DFT results

HSE predicts that cubic GaPdY₂ [Fm3̄m] has a D(E) averaged from about 0.2 eV below to about 0.2 eV above E_F of 0.531 states/eV per atom and an average Fermi velocity of 5.600 10⁵ m/s. PET-MAD-S 1.6 (machine-learned potential) predicts that tetragonal RaPo₃ [P4/mbm] has an elastic stiffness coefficient c44 of 16.30 GPa, an isotropic Poisson ratio (VRH) of 0.277, a polycrystalline longitudinal elastic wave velocity v_l of 2.389 km/s, a v_t (polycrystal) of 1.326 km/s and a Debye temperature from elastic wave velocities of 127.3 K. mTASK predicts that orthorhombic PtNb₄ [Fmmm] has a D(E) averaged from about 0.4 eV below to about 0.4 eV above E_F of 0.902 states/eV per atom. HSE predicts that a neutral Cd vacancy defect (VCd) (site 1 of 2) in rhombohedral BiAlCd₂O₆ [R3] (periodic cell with 40 atoms) has a calculated widest gap in the density of states around E_F of 1.482 eV, a calculated highest occupied to lowest unoccupied eigenvalue gap of 0.276 eV, a net magnetic moment of the simulation cell (spin only) of 2 μB and a maximum atom-resolved spin moment of 0.342 μB. LDA gives a (100)-oriented tetragonal GaScY surface [P4/nmm] (10.6 Å slab) a D(E) averaged from about 0.2 eV below to about 0.2 eV above E_F of 1.774 states/eV per atom. r²SCAN predicts that a (110)-oriented tetragonal Cu₅Au₄Ni surface [P4/mmm] (6.2 Å slab) has an E_surf of 1.44 J m-2. r²SCAN gives a (0001)-oriented rhombohedral NiGeO₃ surface [R3̄] (13.6 Å slab) an E_vac − E_CBM of 3.47 eV. LDA gives a (101)-oriented tetragonal Co₄Rh surface [I4/mmm] (10.1 Å slab) (remark: doubtful: it includes the strain energy of another functional's geometry) an E_surf of 3.25 J m-2. HISS predicts that a (010)-oriented orthorhombic RhAsS surface [Pca2₁] (11.5 Å slab) has an E_vac − E_CBM of 4.52 eV. r²SCAN gives elpasolite AlNaRb₂F₆ a unit-cell parameter a of 8.259 angstrom. Experiment gives AlNaRb2F6 (Fm-3m) a = 8.291 Å (single crystal, 293 K, single-crystal X-ray diffraction). GGA-PBEsol predicts that Si on the Ge site (SiGe) in L12 Fe₃Ge (x_Si = 25%) has a D(E) averaged from about 0.4 eV below to about 0.4 eV above E_F of 0.938 states/eV per atom, an electron spin polarization in an energy window around E_F of -51.73 %, a net magnetic moment of the simulation cell (spin only) of 24.83 μB and a maximum atom-resolved spin moment of 2.083 μB. GGA-PBEsol predicts that the (110) surface of Ag2In3Sn2 [C2/m] (8.4 Å film) (remark: doubtful) has a D(E) averaged from about 0.2 eV below to about 0.2 eV above E_F of 0.461 states/eV per atom. r²SCAN predicts that a neutral In vacancy defect (VIn) (site 1 of 3) in tetragonal AlIn₅Sb₆ [P4̄m2] (24-atom supercell, elemental reference states) (remark: doubtful) has an energy of formation of 2.86 eV. TM gives MnRhNiAl [F-43m] a net magnetization of 1.16 μB per atom. vdW-DF2 predicts that a free-standing 2D crystal of hexagonal LaHBr₂ [P6₃/mmc] (2 monolayers) has an E_vac − E_CBM of 4.04 eV. MACE-MPA-0 (machine-learned potential) predicts that a neutral In vacancy defect (VIn) (site 1 of 3) in orthorhombic AlInPSb [Pmm2] (24-atom supercell, elemental reference states) has an energy of formation of 0.74 eV. HSE predicts that a neutral Se vacancy defect (VSe) in monoclinic FeSeO₃F [P2₁/c] (periodic cell with 48 atoms) (remark: not the ground state; doubtful) has a calculated widest gap in the density of states around E_F of 0.852 eV. rVV10 gives Mo on the Sn site (MoSn) in 4H-SnS₂ [P6₃mc] (1 of 8 replaced) (remark: doubtful) a substitution energy E_sub of -0.11 eV. GGA-PBEsol gives Al on the Ge site (AlGe) in hexagonal Zr₅GeSb₃ [P6₃/mcm] (1 of 4 replaced) a substitution energy E_sub of 0.81 eV. HSE predicts that V substituting for Mo in MoCu [P4/mmm] (1 in 16) has a D(E) averaged from about 0.4 eV below to about 0.4 eV above E_F of 0.548 states/eV per atom. TM predicts that neutral Pt on the Al site (PtAl) in tetragonal AlPt₅Si [P4/mmm] (periodic cell with 28 atoms) has a D(E) averaged from about 0.4 eV below to about 0.4 eV above E_F of 0.573 states/eV per atom. optB88-vdW predicts that a neutral La vacancy defect (VLa) in cubic Pd₇La [Fm3̄m] (32-atom supercell, Pd-rich conditions) (remark: doubtful: it includes the strain energy of another functional's geometry) has an energy of formation of 0.74 eV. LDA gives Bi substituting for Ge in Sc2GeSe4 [I41/amd] (1 in 4) a substitution energy E_sub of 0.75 eV. GGA-PBEsol predicts that a thin film exposing the (100) face of Al₂Hf₃ (≈11 Å thick, Al → Ga substitution at the outermost Al sites) has a work function Φ of 3.84 eV.